## trigonal Au₃Cu₃Sn₅Bi [P3m1, no. 156]
PET-OMAD-S (machine-learned potential) results
formation enthalpy: -0.11 eV atom⁻¹

## NbSiC2 [P-3m1]
DFT (PBEsol) results
formation enthalpy: 0.13 eV atom⁻¹

## Ag3Cu3Bi2 [Pmm2]
AM05 results
formation enthalpy: 0.19 eV atom⁻¹

## orthorhombic TiPtSi₂ [Pmmm, no. 47]
DFT (PBE) results
remark: doubtful: it includes the strain energy of another functional's geometry
formation enthalpy: -0.58 eV atom⁻¹

## rhombohedral PbAs₂O₂Te₂ [R3̄m, no. 166]
rVV10 results
formation enthalpy: -0.44 eV atom⁻¹

## monoclinic InGa₃Al₂Sb₆ [Cm, no. 8]
revTPSS results
remark: doubtful: it includes the strain energy of another functional's geometry
formation enthalpy: -0.07 eV atom⁻¹

## tetragonal NaLaIrO₄ [I4mm, no. 107]
rSCAN results
remark: doubtful: it includes the strain energy of another functional's geometry
formation enthalpy: -2.06 eV atom⁻¹

## trigonal In₂Ga₂Se₃Te [P3m1, no. 156]
MACE-MPA-0 (machine-learned potential) results
remark: doubtful: it includes the strain energy of another functional's geometry
formation enthalpy: -0.47 eV atom⁻¹

## tetragonal Sr₂MgMoO₆ (strontium magnesium molybdate) [I4/m, no. 87]
DFT (PBE) results
formation enthalpy: -2.76 eV atom⁻¹

## hexagonal IrPtCu₆ [P6̄m2, no. 187]
DFT (PBEsol) results
formation enthalpy: 0.03 eV atom⁻¹

## trigonal LaScAl₂O₆ [P3̄m1, no. 164]
DFT (PBEsol) results
remark: doubtful: it includes the strain energy of another functional's geometry
formation enthalpy: -3.13 eV atom⁻¹

## trigonal W₃CrFe₈ [P3m1, no. 156]
SevenNet-0 (machine-learned potential) results
formation enthalpy: -0.11 eV atom⁻¹

## monoclinic Ge₃Si₂C₃ [Pm, no. 6]
r2SCAN meta-GGA results
remark: doubtful: it includes the strain energy of another functional's geometry
formation enthalpy: 0.41 eV atom⁻¹

## Li2ScSbS4 [C2/m]
DFT-LDA results
remark: doubtful: it includes the strain energy of another functional's geometry
formation enthalpy: -1.35 eV atom⁻¹

## cubic SrCaF₄ [Fd3̄m, no. 227]
DFT-LDA results
formation enthalpy: -4.38 eV atom⁻¹

## wurtzite-stannite copper zinc silicon sulfide
DFT (PBEsol) results
formation enthalpy: -0.59 eV atom⁻¹

## orthorhombic SnSiO₄ [Cmmm, no. 65]
SevenNet-0 (machine-learned potential) results
formation enthalpy: -2.04 eV atom⁻¹

## CsNaMnF6 [F-43m]
DFT (PBEsol) results
formation enthalpy: -2.61 eV atom⁻¹

## TaNbW2S8 [Pm]
r2SCAN meta-GGA results
formation enthalpy: -0.80 eV atom⁻¹

## hexagonal CoNi₂Cu [P6̄m2, no. 187]
PET-OMat-S (machine-learned potential) results
formation enthalpy: 0.02 eV atom⁻¹

## WReTe4 [P-6m2]
r2SCAN meta-GGA results
remark: doubtful: it includes the strain energy of another functional's geometry
formation enthalpy: 0.02 eV atom⁻¹

## cubic CoPt [Pm3̄m, no. 221]
DFT (PBEsol) results
formation enthalpy: 0.13 eV atom⁻¹
experiment: CoPt (P4/mmm): formation enthalpy = -25 kJ/mol (thermochemical compilation)

## orthorhombic Si₃C₂Ge [Cmc2₁, no. 36]
DFT (PBE) results
formation enthalpy: 0.12 eV atom⁻¹

## MgCdSn2O6 [R3]
PBEsol+D3(BJ) results
remark: doubtful: it includes the strain energy of another functional's geometry
formation enthalpy: -1.89 eV atom⁻¹

## cubic LaCuO₃, initial space group: Pm-3m
r2SCAN meta-GGA results
formation enthalpy: -2.28 eV atom⁻¹

## hexagonal AlB₅Sb₆ [P6̄m2, no. 187]
PET-OMAD-S (machine-learned potential) results
remark: doubtful: it includes the strain energy of another functional's geometry
formation enthalpy: 0.99 eV atom⁻¹

## LiAuClI [Pmm2]
PBE+D3(BJ) results
formation enthalpy: -0.83 eV atom⁻¹

## trigonal InAlPAs [P3m1, no. 156]
PBE+rVV10L results
remark: doubtful: it includes the strain energy of another functional's geometry
formation enthalpy: -0.32 eV atom⁻¹

## tetragonal SrPdZnGe₂ [I4̄m2, no. 119]
SCAN results
remark: doubtful: it includes the strain energy of another functional's geometry
formation enthalpy: -0.62 eV atom⁻¹

## trigonal Sn₅Ge₃Pb₄ [P3m1, no. 156]
DFT (PBEsol) results
formation enthalpy: 0.22 eV atom⁻¹

## CoPt3Si4 [Pm]
r2SCAN meta-GGA results
remark: doubtful: it includes the strain energy of another functional's geometry
formation enthalpy: -0.65 eV atom⁻¹

## NaSb [P21/c]
AM05 results
remark: doubtful: it includes the strain energy of another functional's geometry
formation enthalpy: -0.30 eV atom⁻¹
experiment: formation enthalpy = -62.75 kJ/mol, or -0.3252 eV/atom (298.15 K, National Bureau of Standards selected value)